{"compound": "BiSb3Te6", "space_group": "R3m", "method": "the study of doping limits (r²SCAN+rVV10, against HSE06's band edges)", "E_CBM − E_pin for n-type doping [eV]": 0.13, "p-type doping limit relative to the valence band maximum [eV]": -0.38}
{"compound": "Li4TaNb3O12", "space_group": "R3", "system": "Sn-on-Ta substitution", "method": "the study of a defect (r²SCAN, along one configuration coordinate)", "defect emission linewidth (FWHM) at T = 300 K [eV]": 0.71, "Huang-Rhys factor of the defect": 23.8}
{"compound": "ScAuAl", "space_group": "P-62c", "method": "a learned potential, on slabs that it relaxed and DFT didn't", "average surface energy of the equilibrium crystal shape from slabs relaxed with a machine-learned potential rather than DFT [J/m²]": 1.78, "percentage area of the dominant form in the equilibrium habit, from slabs optimised with a machine-learned interatomic potential and not DFT [%]": 44, "Wulff shape flatness (MLIP-relaxed slabs, no DFT relaxation)": 1.132, "Wulff shape elongation (MLIP-relaxed slabs, no DFT relaxation)": 1, "sphericity Ψ of the Wulff construction from slabs optimized with a machine-learned interatomic potential and not with DFT": 0.97}
{"compound": "RuPd15B8", "space_group": "Cm", "method": "r²SCAN", "shear elastic modulus [GPa]": 51, "Young's modulus of elasticity [GPa]": 139}
{"compound": "ε-Cu3Sn (130)", "space_group": "Cmcm", "method": "r²SCAN", "γ_surf [J/m²]": 1.02}
{"compound": "Nb2Te", "space_group": "P4/nmm", "method": "isotropic Eliashberg theory in r²SCAN", "isotropic Eliashberg T_c (r2SCAN) [K]": 9.7}
{"compound": "Bi3InS6", "space_group": "P2_1/m", "method": "r²SCAN+rVV10", "ΔE_f [eV/atom]": -0.49}
{"compound": "PbGa2O5", "space_group": "Cmcm", "method": "r²SCAN", "V/N [Å^3/atom]": 12.5}
{"compound": "Ce3FeC3", "space_group": "P63/m", "method": "r²SCAN", "shear elastic modulus [GPa]": 45, "Young's modulus of elasticity [GPa]": 117}
{"compound": "Na32Mn7O28(CO4)", "space_group": "P1", "method": "r²SCAN+U", "V/N [Å^3/atom]": 13.0}
{"compound": "Y4GeTe3", "space_group": "Cmmm", "system": "temperature: 1600", "method": "PET-MAD", "maximum minus minimum axial CTE (300–1600 K, uMLIP MD) [ppm/K]": 3.1}
{"compound": "alpha-Fe2SiO4", "method": "r²SCAN", "net magnetization [μ_B/atom]": 0.00}
{"compound": "L21 ScCu2In", "method": "r²SCAN", "V/N [Å^3/atom]": 16.1, "experiment": "volume 16.09 Å³/atom (diffraction)"}
{"compound": "Ag2CdSnTe4", "space_group": "I-42m", "method": "HSE06", "computed minimum direct band gap [eV]": 0.59, "computed E_g^SOC [eV]": 0.34}
{"compound": "GaAlSb2", "space_group": "R3m", "method": "PBEsol", "shear elastic modulus [GPa]": 30, "Young's modulus of elasticity [GPa]": 76}
{"compound": "Ca15ZnAl24O52", "space_group": "R3m", "method": "r²SCAN", "ΔE_f [eV/atom]": -3.24}
{"compound": "Ag2SiTe2Se", "space_group": "Cmc2_1", "method": "r²SCAN+rVV10", "ΔE_f [eV/atom]": -0.12}
{"compound": "CaCu5-type GdCo5", "method": "r²SCAN", "V/N [Å^3/atom]": 13.9, "experiment": "volume 14.16 Å³/atom (diffraction)"}
{"compound": "Ti3GeO8", "space_group": "C222", "method": "HSE06", "computed minimum direct band gap [eV]": 3.99}
{"compound": "Pr3TlN", "space_group": "Pm-3m", "method": "r²SCAN", "remark": "4f moments left out", "net magnetization [μ_B/atom]": 0.00}
{"compound": "Cu2CdSnTe4", "space_group": "I-4", "method": "r²SCAN", "incompressibility [GPa]": 48}
{"compound": "L10 FePd", "space_group": "P4/mmm", "method": "r²SCAN", "ΔE_f [eV/atom]": -0.12}
{"compound": "ZnInAlS4", "space_group": "I-4", "method": "evGW0", "computed E_gap [eV]": 4.05}
{"compound": "TiO2-II", "method": "derived from HSE06, and from the study of doping limits (r²SCAN, against HSE06's band edges)", "energy difference between the n-type and p-type doping limits [eV]": 2.81}
{"compound": "Ti3Si2 (201)", "space_group": "P4/mbm", "method": "r²SCAN", "workfunction [eV]": 4.34}
{"compound": "Mg30CdZnO32", "space_group": "P4/mmm", "method": "HSE06", "computed E_g^SOC [eV]": 5.73}
{"compound": "BiInTe (001)", "space_group": "Pnma", "method": "r²SCAN", "ionization potential [eV]": 5.26}
{"compound": "Cr3Ni12Zn", "space_group": "P4/mmm", "method": "r²SCAN", "maximum local moment m_max [Bohr magnetons]": 2.65, "magnetization [T]": 0.33, "magnitude of the spin polarization at the Fermi level [%]": 87, "energy of the lowest non-ferromagnetic order relative to the ferromagnetic state [meV per magnetic atom]": 11}
{"compound": "Y3GeN2", "space_group": "P63/mmc", "system": "(10-10) surface", "method": "RPBE", "non-dissociative N2 adsorption energy with the RPBE functional [eV]": -0.48}
{"compound": "Rb4SiTe4", "space_group": "P4_2/nmc", "method": "r²SCAN+rVV10", "V/N [Å^3/atom]": 42.4}
{"compound": "LiCoAs", "space_group": "P4/nmm", "method": "r²SCAN+rVV10", "ΔE_f [eV/atom]": -0.46}
{"compound": "Mg5CdO6", "space_group": "C2/m", "method": "r²SCAN+rVV10", "vertical energy gap from the conduction band edge to the next band up [eV]": 3.63, "closest approach in energy of the top valence band to the next lower band around the VBM [eV]": 0.41, "hole effective mass in the lightest direction [m0]": 0.68, "hole effective mass in the heaviest direction [m0]": 6.18, "splitting between the spin-up and spin-down valence band maxima [eV]": 0.00, "energy separation between the highest and second-highest valence bands at the VBM k-point [eV]": 0.64}